Computed values

wurtzite-stannite Cu₂MgSiS₄ by DFT-HSE06 → calculated Eg^dir 3.07 eV; vs lab value: band gap = 3.2 eV (powder, UV/Vis/NIR diffuse reflectance)
FeSi-type RuSi (P213) by DFT-HSE06 → calculated Eg^dir 0.83 eV, bandgap calculated with spin–orbit coupling (SOC) 0.65 eV; vs lab value: band gap = 0.31 eV (activated resistivity), band gap = 0.26 eV (electrical transport)
gadolinium orthoaluminate perovskite by DFT-HSE06 → calculated Eg^dir 6.92 eV, calculated density 7.45 g cm⁻³, energy above the convex hull of competing phases -8 meV per atom; vs lab value: optical gap = 7.08 eV (host exciton energy), density = 7.44 g/cm³ (perovskite, from unit-cell volume)
rhombohedral UZnAsN (#166) by DFT-HSE06 → calculated Eg^dir 0.76 eV
tetragonal samarium silver titanium oxide SmAgTiO₄ (#113) by DFT-HSE06 (remark: 4f levels left out) → calculated Eg^dir 3.01 eV, bandgap calculated with spin–orbit coupling (SOC) 2.86 eV
monoclinic NaMoO₃F (#11) by DFT-r2SCAN → calculated Eg^dir 3.68 eV
CoVO4 (Cmcm) by r²SCANh → calculated Eg^dir 2.62 eV, calculated density 4.58 g cm⁻³, energy above the convex hull of competing phases 24 meV per atom
CsK2B6O10Br (Cm) by PBE0 → calculated Eg^dir 7.20 eV, bandgap calculated with spin–orbit coupling (SOC) 7.13 eV, calculated density 3.13 g cm⁻³
Tl2UCl5 (Pnma) by DFT-HSE06 → calculated Eg^dir 2.53 eV, bandgap calculated with spin–orbit coupling (SOC) 2.20 eV
tetragonal NbSiO₄ (#141) by DFT-HSE06 → calculated Eg^dir 2.58 eV
cubic CuZn₄S₄Cl (#198) by DFT-HSE06 → calculated Eg^dir 2.98 eV
cubic lithium lanthanum nitride Li₃LaN₂ (#206) by DFT-HSE06 → calculated Eg^dir 2.83 eV
orthorhombic lead cadmium bromide PbCdBr₄ (#19) by DFT-HSE06 → calculated Eg^dir 3.80 eV
LuCuZn2O4 (R-3m) by DFT-HSE06 → calculated Eg^dir 3.41 eV
Li15Mg3N7 (P3m1) by DFT-HSE06 → calculated Eg^dir 3.40 eV
monoclinic TiGe₂F₈ (#15) by r²SCAN+U+rVV10 → calculated Eg^dir 3.11 eV
zinc-blende CdS (F-43m) by DFT-r2SCAN → calculated Eg^dir 1.54 eV; vs lab value: band gap = 2.5 eV (β, zincblende)
hexagonal Ge₃Si₉N₁₆ (#174) by DFT-HSE06 → calculated Eg^dir 5.36 eV, bandgap calculated with spin–orbit coupling (SOC) 5.26 eV
CdIn4As4Se (R3m) by DFT-HSE06 → calculated Eg^dir 0.44 eV
KCa5Sb3 (P4/nmm) by DFT-HSE06 → calculated Eg^dir 0.65 eV
orthorhombic magnesium platinum chloride MgPtCl₄ (#65) by DFT-HSE06 → calculated Eg^dir 2.95 eV
orthorhombic gallium aluminum oxide GaAl₃O₆ (#51) by DFT-HSE06 → calculated Eg^dir 5.13 eV, calculated density 4.26 g cm⁻³, energy above the convex hull of competing phases 35 meV per atom; vs lab value: GaAl3O6 (alloy, R-3c): band gap = 7.88 eV (film, XPS energy-loss onset)
PbTiGeO6 (P21/c) by DFT-HSE06 → calculated Eg^dir 3.11 eV
trigonal lutetium silver scandium sulfide LuAg₃Sc₂S₆ (#157) by DFT-HSE06 → calculated Eg^dir 3.01 eV, bandgap calculated with spin–orbit coupling (SOC) 2.57 eV
cubic RbSrBO₃ (#198) by DFT-r2SCAN → calculated Eg^dir 3.63 eV
orthorhombic Mg₂SbBO₆ (#62) by DFT-r2SCAN → calculated Eg^dir 3.53 eV
Na4Zn3S5 (Pnma) by DFT-HSE06 → calculated Eg^dir 3.21 eV
Ag2Ta4O11 (R-3c) by r²SCANh → calculated Eg^dir 3.89 eV, calculated density 9.05 g cm⁻³, energy above the convex hull of competing phases -15 meV per atom; vs lab value: band gap = 3.9 eV (powder)
rhombohedral magnesium indium tantalum oxide Mg₂InTaO₆ (#146) by DFT-HSE06 → calculated Eg^dir 5.64 eV
tetragonal lithium beryllium vanadium oxide LiBeVO₄ (#82) by DFT-HSE06 → calculated Eg^dir 5.36 eV
tetragonal AlZr₂O₄(AsO₄) (#82) by DFT-HSE06 → calculated Eg^dir 5.50 eV
tetragonal MgCdSi₂As₄ (#82) by r²SCAN+rVV10 → calculated Eg^dir 1.51 eV